According to r2SCAN, AcRuCoO6 (space group P312) has a cell parameter a of 5.064 angstrom, a unit-cell edge length c of 5.308 angstrom, a ρ_calc of 6.803 g cm⁻³ and a mean nearest-neighbor separation of 1.952 angstrom. According to HSE06, Cl6KNaSr2 (space group R3, no. 146) has a mean atomic volume of 31.6 Å³/atom. According to HSE06, β-tridymite silica (space group P63/mmc, no. 194) (+2.4% [1-100]/[0001] shear strain) (remark: doubtful) has a reciprocal of the direction-averaged inverse hole effective mass of 1.410 m₀. According to HSE06, CoF3Tl (space group P4/mmm, no. 123) has a total magnetic moment per atom of 0.00 Bohr magnetons per atom. According to PET-MAD-S 1.6 (machine-learned potential), Ag3GeS4 (space group Pmn21, no. 31) (-2% uniaxial strain parallel to [001]) has a mean atomic volume of 22.1 Å³/atom. According to HSE06+D3(BJ), C5H8F4N2O (space group C2/c, no. 15) (biaxial ε∥ = +1.5%, (001) plane) has a theoretical energy band gap of 6.41 eV. At the PBEsol level, F6FeNi (space group R-3, no. 148) (P = 4 GPa) shows a mean atomic volume of 10.7 Å³/atom. At the PBEsol level, BeCP2 (space group I-42d) shows a theoretical energy band gap of 0.90 eV. At the r2SCAN level, BrCl5Cs2Ni (space group I4mm, no. 107) (biaxial ε∥ = -1.2%, (001) plane) shows a mean atomic volume of 29.9 Å³/atom. At the r2SCAN-L level, Ge2PdPtSi2 (space group R-3m, no. 166) (remark: doubtful: it includes the strain energy of another functional's geometry) shows an E_form of -0.10 eV/atom. Experimentally, unstrained ZnS (phase not stated) has an electron mass of 0.28 m_e (at Γ). At the PBEsol level, 10H-zinc sulfide (+2.25% [11-20]/[1-100] shear strain) shows a me* of 0.17 m₀. At the r2SCAN level, Al8AsPS4 (space group Amm2, no. 38) shows a density of states within about 0.4 eV of the Fermi energy of 0.206 states/eV per atom. At the SevenNet-l3i5 (machine-learned potential) level, Hg2Pb3S5 (space group C2/m, no. 12) (remark: without LO-TO splitting) shows a highest phonon wavenumber at q = 0 (without LO–TO splitting) of 240 1/cm. At the MN12-SX level, HfMoO6Sr2 (space group Fm-3m, no. 225) (in the unit cell of Ba2HfMoO6) shows a theoretical energy band gap of 0.00 eV. At the r2SCAN level, CoInPd4 (space group Pm) shows a total magnetic moment per atom of 0.38 Bohr magnetons per atom. According to r2SCAN, Ba5Hf4O13 (space group I4/mmm, no. 139) (-1% uniaxial strain parallel to [001]) has a theoretical Eg^dir of 4.288 eV. At the PET-OMAD-S (machine-learned potential) level, CoMn5Ni (space group R3m, no. 160) (biaxial ε∥ = +1%, (0001) plane) shows a mean atomic volume of 10.4 Å³/atom. According to PBEsol, BiErZr (space group P4/nmm, no. 129) (P = 4.5 GPa) (remark: doubtful: the cells may be in different spin or electronic states, so their differences needn't come from the stated change) has a total magnetic moment per atom of 0.80 Bohr magnetons per atom. According to PBEsol, CoFeNiPt (space group Pmmm, no. 47) (biaxial ε∥ = +1%, (001) plane) has a cell parameter a of 3.619 angstrom, a unit cell dimension b of 3.644 angstrom, a unit-cell edge length c of 3.647 angstrom, a ρ_calc of 12.72 g cm⁻³, a mean nearest-neighbor separation of 2.568 angstrom and a minimum first-shell distance around Fe of 2.568 angstrom. In experiments on GaU (Cmcm), the volume is 21.03 Å³/atom (diffraction). At the HSE06 level, GaU (space group P-6m2, no. 187) (remark: doubtful) shows a mean atomic volume of 19.3 Å³/atom. According to vdW-DF-C09, IrLiNbTl (space group F-43m, no. 216) (in the unit cell of LiNbIrAl) has a bulk modulus K of 277 GPa. According to PET-OMat-S (machine-learned potential), Hf3Co4Ga (space group P4/mmm) has a lowest optical phonon frequency at Γ (imaginary shown as negative) of 77.53 1/cm. At the WC level, AlCu3Ru (space group I4mm, no. 107) (in the unit cell of CoCu3Al) shows a density of states within about 0.2 eV of the Fermi energy of 0.686 states/eV per atom. At the r2SCAN level, CrIr2Sn (space group Fm-3m, no. 225) shows a mean atomic volume of 15.6 Å³/atom.